CrAu4 (space group I4/m) (spins parallel) was studied in OFR2, where its density of states within about 0.4 eV of the Fermi energy equals 0.537 states/eV per atom, its DOS spin polarization near EF equals 43.48 % and its largest single-site spin moment (m_max) equals 3.643 μ_B. In the lab, CrAu4 (Au4X structure, I4/m) shows an ordered moment of 3.2 μB (for Cr, literature magnetic measurement).

Mg2Ge3ZnS6 (space group P2/m) (at 9 GPa) was studied in r²SCAN, where its density of states within about 0.4 eV of the Fermi energy equals 0.051 states/eV per atom.

fcc Zr was studied in r²SCAN, where its density of states within about 0.4 eV of the Fermi energy equals 1.409 states/eV per atom and its largest normal-mode wavenumber at the simulation cell's Brillouin-zone center equals 179.5 cm-1.

Within mBEEF, PtPdV (space group Fmm2) is found to have a density of states within about 0.4 eV of the Fermi energy of 0.717 states/eV per atom.

Within HSE, NiCo5Ir (space group I4mm) is found to have a density of states within about 0.4 eV of the Fermi energy of 0.471 states/eV per atom, a DOS spin polarization near EF of -46.73 % and a largest single-site spin moment (m_max) of 2.103 μ_B.

IrCoTa2Ge2 (space group Pmc2_1) (under biaxial strain of +2.4% in the (100) plane) was studied in DFT-LDA (remark: doubtful: the average over energy may be far from the value at the Fermi level itself, and can even change the other way), where its density of states within about 0.4 eV of the Fermi energy equals 0.461 states/eV per atom.

Within HSE, AlGd3O (space group P-4m2) (at 1.5 GPa) is found to have a density of states within about 0.4 eV of the Fermi energy of 0.427 states/eV per atom and a largest single-site spin moment (m_max) of 7.106 μ_B.

Within DFT-LDA, Si7C5Ge2 (space group R3m) is found to have a density of states within about 0.4 eV of the Fermi energy of 0.182 states/eV per atom.

MgNi12Si3 (space group P4/mmm) was studied in BEEF-vdW, where its density of states within about 0.4 eV of the Fermi energy equals 0.886 states/eV per atom, its DOS spin polarization near EF equals -16.34 % and its largest single-site spin moment (m_max) equals 0.261 μ_B.

Fe11Si5 (space group Pm-3m) was studied in HSE, where its density of states within about 0.4 eV of the Fermi energy equals 0.406 states/eV per atom, its DOS spin polarization near EF equals -46.33 % and its largest single-site spin moment (m_max) equals 3.082 μ_B.

Within rVV10, Nb2VMn3 (space group P63/mmc) (spins parallel) is found to have a density of states within about 0.4 eV of the Fermi energy of 1.395 states/eV per atom and a DOS spin polarization near EF of 11.89 %.

Within GGA-PBEsol, SnPd2Sb (space group Amm2) (remark: doubtful) is found to have a density of states within about 0.4 eV of the Fermi energy of 0.358 states/eV per atom.

Within r²SCAN+rVV10, MoTa4SSe9 (space group R3m) (under biaxial strain of +2.4% in the (0001) plane) is found to have a density of states within about 0.4 eV of the Fermi energy of 0.535 states/eV per atom, an elastic strain energy of 17.02 meV per atom and a mean in-plane normal stress in the tension-positive convention of 5.074 GPa.

Within DFT-LDA, Al3Co2Fe (space group I4/mmm) (remark: doubtful: the average over energy may be far from the value at the Fermi level itself, and can even change the other way) is found to have a density of states within about 0.4 eV of the Fermi energy of 0.686 states/eV per atom.

CaPdIn4 (space group Cmcm) was studied in GGA-PBEsol, where its density of states within about 0.4 eV of the Fermi energy equals 0.362 states/eV per atom.

TaMo2VS8 (space group P3m1) was studied in HSE, where its density of states within about 0.4 eV of the Fermi energy equals 0.143 states/eV per atom, its DOS spin polarization near EF equals 7.89 % and its largest single-site spin moment (m_max) equals 1.169 μ_B.